Formula	Symmetry	Functional	Remark	Result	lab value
LiZnP	F-43m	HSEsol	-	calculated minimum direct band gap 2.57 eV	-
hexagonal Na3Sb	-	HSEsol	-	cell volume per atom 28.6 Å3/atom	volume 29.48 Å³/atom (diffraction)
monoclinic B8Na2O13	P21/c	PBE0	-	calculated E_gap 7.97 eV	-
rock salt FLi	-	r2SCAN meta-GGA	-	calculated E_gap 10.31 eV	band gap 13.7 eV (rock salt, mostly low-temperature values)
CdCl2-type Cl2Ni	-	RPBE	it relaxed far from the starting structure; of the electrons alone, at long wavelengths	optical refractive index 1.94; n_max − n_min 0.609	-
cubic B6Si	-	DFT (PBEsol)	-	cell volume per atom 9.9 Å3/atom	volume 10.06 Å³/atom (diffraction)
beryl (Al2Be3O18Si6)	-	HSE06 hybrid DFT	-	cell volume per atom 11.7 Å3/atom	volume 11.64 Å³/atom (diffraction)
tetragonal Na2OSb2Ti2	I4/mmm	SCAN	-	spin magnetic moment of Ti 0.54 μB	-
monoclinic Cl5KPb2	P21/c	r2SCAN+rVV10	it relaxed far from the starting structure	NAC-corrected ω_max at Γ 231 1/cm	-
TlInP2Se6	P-1	rev-vdW-DF2	-	E_form -0.26 eV per atom	-
cubic Al2Mg3O12Si3	Ia-3d	r2SCANh	the highest polar mode's	νTO(Γ) 990 1/cm	-
tetragonal scheelite BiO4V	-	DFT (PBE)	-	unit-cell parameter a 5.166 Å; c lattice constant 11.779 Å	a = 5.147, c = 11.722 Å (tetragonal scheelite type)